HSE06 gives InAl4Sb4P [Cm] an a-axis length of 14.26 Å, a lattice parameter b of 4.310 Å, a lattice parameter c of 10.57 Å, a density of 4.354 g/cm³, a mean nearest-neighbour (NN) spacing of 2.574 Å and a β (conventional cell) of 119.5 degrees.

r2SCAN predicts that SrAl4O7 [C2/c] (-1% uniaxial strain parallel to [010]) has an a-axis length of 13.10 Å, a lattice parameter b of 8.939 Å, a lattice parameter c of 5.558 Å, a density of 3.267 g/cm³, a mean nearest-neighbour (NN) spacing of 1.806 Å and a shortest Al nearest-neighbour distance of 1.719 Å. In experiments on SrAl4O7 (C2/c), a = 13.039, b = 9.011, c = 5.536 Å (crystal structure refinement, on the paper's own axes). In experiments on SrAl4O7 (β, orthorhombic, Cmme), the density is 4.84 g/cm³ (single crystal, X-ray density, phase prepared at high pressure).

r2SCAN gives Ga2AlNP2 [I-4m2] (-1.5% uniaxial strain along [001]) an a-axis length of 3.666 Å, a lattice parameter c of 15.13 Å, a density of 3.958 g/cm³, a mean nearest-neighbour (NN) spacing of 2.192 Å, a shortest P nearest-neighbour distance of 2.309 Å and a longest P–neighbour distance in the first coordination sphere of 2.313 Å.

r2SCAN+D3(BJ) predicts that STe2 [Fmmm] (remark: doubtful: the k-mesh, or the interpolation on it, may be too coarse) has an a-axis length of 6.111 Å, a lattice parameter b of 6.296 Å and a lattice parameter c of 9.122 Å.

r2SCAN predicts that Al5P3BiSb [R3m] has an a-axis length of 4.082 Å, a lattice parameter c of 50.43 Å, a density of 3.824 g/cm³, a mean nearest-neighbour (NN) spacing of 2.455 Å, a shortest Bi nearest-neighbour distance of 2.625 Å and a longest Bi–neighbour distance in the first coordination sphere of 2.724 Å.

r2SCAN predicts that Sc2InN3 [P-3m1] (+1% uniaxial strain parallel to [0001]) has an a-axis length of 3.234 Å, a lattice parameter c of 7.917 Å, a density of 5.715 g/cm³, a mean nearest-neighbour (NN) spacing of 2.270 Å, a shortest In nearest-neighbour distance of 2.324 Å and a longest In–neighbour distance in the first coordination sphere of 2.324 Å.

HSE06 predicts that HgZn4Te5 [R3m] (-1.5% uniaxial strain parallel to [1-100]) has an a-axis length of 4.359 Å, a lattice parameter c of 54.20 Å, a density of 6.082 g/cm³, a mean nearest-neighbour (NN) spacing of 2.673 Å, a shortest Te nearest-neighbour distance of 2.654 Å and a longest Te–neighbour distance in the first coordination sphere of 2.803 Å.

r2SCAN gives TiNiIrAl [F-43m] (at 8 GPa) an a-axis length of 5.930 Å, a density of 10.37 g/cm³, a mean nearest-neighbour (NN) spacing of 2.568 Å and an average Ir-site bond length (8 nearest neighbors) of 2.568 Å.

r2SCAN predicts that InGaAl6N8 [P3m1] has an a-axis length of 3.164 Å, a lattice parameter c of 20.54 Å, a density of 4.276 g/cm³ and a mean nearest-neighbour (NN) spacing of 1.906 Å.

HSE06 gives YInGe2O7 [C2] an a-axis length of 6.847 Å, a lattice parameter b of 8.960 Å, a lattice parameter c of 4.917 Å, a density of 5.181 g/cm³, a mean nearest-neighbour (NN) spacing of 1.827 Å and a β (conventional cell) of 101.6 degrees.

r2SCAN predicts that Al2BP3 [P3m1] (+1% uniaxial strain parallel to [0001]) has an a-axis length of 3.645 Å, a lattice parameter c of 9.214 Å, a density of 2.470 g/cm³, a mean nearest-neighbour (NN) spacing of 2.177 Å, a shortest B nearest-neighbour distance of 1.982 Å and a longest B–neighbour distance in the first coordination sphere of 2.196 Å.

r2SCAN gives Ca2MgSe3 [Immm] an a-axis length of 4.075 Å, a lattice parameter b of 5.841 Å, a lattice parameter c of 12.25 Å, a density of 3.890 g/cm³, a mean nearest-neighbour (NN) spacing of 2.840 Å and an average bond length from Ca to its 6 closest atoms of 2.931 Å.

PBEsol predicts that Ti2TaNbC4 [Pmm2] has an a-axis length of 3.095 Å, a lattice parameter b of 4.379 Å, a lattice parameter c of 6.176 Å, a density of 8.285 g/cm³ and a mean nearest-neighbour (NN) spacing of 2.169 Å.

HSE06 predicts that BAl4As4Sb [I-4m2] has an a-axis length of 3.932 Å, a lattice parameter c of 28.60 Å, a density of 4.057 g/cm³, a mean nearest-neighbour (NN) spacing of 2.401 Å, a shortest B nearest-neighbour distance of 2.259 Å and a longest B–neighbour distance in the first coordination sphere of 2.259 Å.

r2SCAN+D3(BJ) predicts that ZrS2 [R-3m] (pressure: 0.5 GPa) has an a-axis length of 3.666 Å, a lattice parameter c of 17.68 Å, a density of 3.761 g/cm³, a mean nearest-neighbour (NN) spacing of 2.560 Å, a shortest S nearest-neighbour distance of 2.560 Å and a longest S–neighbour distance in the first coordination sphere of 2.560 Å. When ZrS2 (hexagonal, P-3m1) at ambient pressure is measured, the density is 3.82 g/cm³ (298 K).

r2SCAN gives TaNbCo6Al4 [I4/mmm] ((001) biaxial strain, ε = -0.75%) an a-axis length of 3.908 Å, a lattice parameter c of 18.88 Å, a density of 8.472 g/cm³, a mean nearest-neighbour (NN) spacing of 2.470 Å, a shortest Ta nearest-neighbour distance of 2.668 Å and a longest Ta–neighbour distance in the first coordination sphere of 2.763 Å.